Calculated properties

Formula; Symmetry; Case; Method; Result; expt.
Ga3Y4Mg; P4/mmm; Zn atom occupying a Mg lattice site, 1/4 substitution; HSE06 hybrid DFT; substitution energy -0.68 eV; -
kotulskite (palladium monotelluride); P6_3/mmc; -; SG4; density of states within about 0.4 eV of the Fermi level 0.508 states/eV per atom; -
scheelite-type YVO4; I41/a; Se substituting for O, 1 in 16; HSE06 hybrid DFT; "theoretical widest gap near the Fermi level 2.460 eV; theoretical gap between filled and empty levels 2.460 eV"; YVO4 (I41/amd): optical gap 3.78 eV (at an unstated temperature, by optical absorption, on a single crystal)
AuTaHf; P4/nmm; -; HSE06 hybrid DFT; density of states within about 0.2 eV of the Fermi level 0.608 states/eV per atom; -